[PET-MAD-S 1.6 (machine-learned potential)] Mo1 Pb2 (P6_222) (remark: without LO-TO splitting): highest-frequency Γ mode without LO–TO splitting = 156 cm-1
[LDA] O5 Ru1 W1 (I4mm): DOS near EF (about ±0.4 eV) = 0.611 states/eV per atom, largest on-site spin moment = 0.000 μ_B
[PET-MAD-S 1.6 (machine-learned potential)] B1 germanium carbide (remark: doubtful: it includes the strain energy of another functional's geometry): formation energy per atom = 1.3 eV/atom
[PET-OMat-S (machine-learned potential)] B2 AuMg: G_VRH = 32.51 GPa, polycrystalline Young's modulus (Hill) = 85.96 GPa, elastic stiffness c11 = 104.8 GPa, elastic stiffness c12 = 68.50 GPa, elastic stiffness c44 = 48.00 GPa, VRH Poisson's ratio = 0.322
[r²SCAN+rVV10] ordered In2S1.5Te1.5 (C2/m), -2% biaxial strain in the (100) plane: atomic volume = 27 Å^3/atom
[revPBE+D3(BJ)] Mg5 O6 Zn1 (C2/m), -1.5% biaxial strain in the (010) plane (remark: doubtful): directionally averaged hole effective mass (harmonic mean) = 2.154 m0
[GGA-PBE] tantalum metal (Im-3m): atomic volume = 18 Å^3/atom; vs measured: volume 18.06 Å³/atom (diffraction)
[TPSS] Al1 Bi2 O6 Sc1 (P4/mmm): atomic volume = 12 Å^3/atom
[PBE+D3(BJ)] ordered MoTe0.75S1.25 (Cm): average electron effective mass = 0.60 m0
[GGA-PBEsol] RbPbBr3 (Pm-3m), at 2 GPa: calculated direct band gap = 1.053 eV
[WC] NaSi5 (P-421m) (remark: doubtful: the k-mesh, or the interpolation on it, may be too coarse): DOS near EF (about ±0.4 eV) = 0.229 states/eV per atom
[SCAN] ordered Sn0.5Ge0.5Se2, 2D form: EA = 5.6 eV
[HSE06] cobalt aluminum oxide spinel (remark: not the ground state): calculated band gap = 4.8 eV; vs measured: CoAl2O4 (Fd-3m): band gap 3.9 eV (powder, nanostructure, diffuse reflectance)
[MACE-MPA-0 (machine-learned potential)] ordered Cd0.5Hg0.5S (P-4m2), -1% uniaxial strain along [110] (remark: without LO-TO splitting): highest-frequency Γ mode without LO–TO splitting = 257 cm-1
[PBE+D3(BJ)] 2H-tin(IV) sulfide: calculated band gap = 1.2 eV; vs measured: band gap 2.31 eV
[PET-OMAD-S+D3(BJ) (machine-learned potential)] ordered Sn1.5Ge1.5N4 (P-6): G_VRH = 56.86 GPa, polycrystalline Young's modulus (Hill) = 143.2 GPa, elastic stiffness c11 = 162.8 GPa, elastic stiffness c12 = 72.98 GPa, elastic stiffness c13 = 38.37 GPa, elastic stiffness c33 = 278.3 GPa
[GW (G₀W₀@PBE)] silicon dioxide (I4_1/amd), at 9 GPa: calculated band gap = 9.6 eV; vs measured: SiO2 (quartz, P3121) at ambient pressure: band gap 9.0 eV (approximate)
[BLYP] Co1 O2 Zn1 (Cm), -2% biaxial strain in the (001) plane: DOS near EF (about ±0.4 eV) = 0.374 states/eV per atom, spin polarisation in the vicinity of the Fermi level = -94.92 %, largest on-site spin moment = 2.564 μ_B, energy relative to the unstrained structure = 4.093 meV/atom, average of the two in-plane principal stresses (tension taken as positive) = -2.981 GPa
[LDA] L12 Fe3Ni (Pm-3m): magnetic moment per atom = 1.3 μ_B/atom
[GGA-PBEsol] Co1 Ge1 Pt1 Si1 (P4mm): formation energy per atom = -0.4 eV/atom
[AM05] rock salt vanadium monoxide (Fm-3m), -1.5% biaxial strain in the (110) plane: magnetic moment per atom = 0.0 μ_B/atom
[HSE06] quartz-type germanium oxide, +1.5% uniaxial strain along [11-20], other dimensions held: calculated band gap = 5.0 eV; vs measured: unstrained GeO2 (hexagonal, quartz type, P3121): band gap 6.6 eV
[GGA-PBEsol] magnesium metavanadate (C2/m): directionally averaged hole effective mass (harmonic mean) = 3.392 m0
[GGA-PBEsol] Ge1 N4 Si1 Zr1 (I2_12_12_1) (remark: doubtful): average electron effective mass = 0.86 m0
[AM05] cubic cesium lead tribromide, -1% biaxial strain in the (111) plane: energy relative to the unstrained structure = 0.548 meV/atom, average of the two in-plane principal stresses (tension taken as positive) = -0.198 GPa
[GGA-PBEsol] Pt1 Ru9 (P-6m2), -1.5% biaxial strain in the (10-10) plane: DOS near EF (about ±0.2 eV) = 0.829 states/eV per atom, energy relative to the unstrained structure = 13.37 meV/atom, average of the two in-plane principal stresses (tension taken as positive) = -10.88 GPa
[GGA-PBEsol] ordered CdSe0.5Te0.5 (R3m): length of lattice vector a = 4.450 angstrom, cell parameter along the c axis = 21.80 angstrom, D_calc = 5.748 g/cc, mean distance to the closest neighbouring atom = 2.681 angstrom, min. Cd–1NN distance = 2.633 angstrom, longest Cd bond length in the first coordination shell = 2.810 angstrom
[GGA-PBEsol] tetragonal tungsten disilicide (I4/mmm), +2.4% uniaxial strain along [110]: strain averaged over the two transverse directions = -0.301 %
[r²SCAN] Al3P2As (Pmm2), +2.4% shear strain between [001] and [100]: calculated direct band gap = 1.742 eV
[GGA-PBE] Cr1 Pt1 S4 (P2/m), +1.5% uniaxial strain along [001]: magnetic moment per atom = 0.4 μ_B/atom
[SevenNet-l3i5 (machine-learned potential)] HfZrO4 (P-4m2): atomic volume = 12 Å^3/atom
[r²SCAN] Nb3WO8 (P2/m), -1% biaxial strain in the (001) plane: length of lattice vector a = 4.910 angstrom, b-axis lattice constant = 2.801 angstrom, cell parameter along the c axis = 10.04 angstrom, D_calc = 7.103 g/cc, mean distance to the closest neighbouring atom = 1.992 angstrom, min. Nb–1NN distance = 1.996 angstrom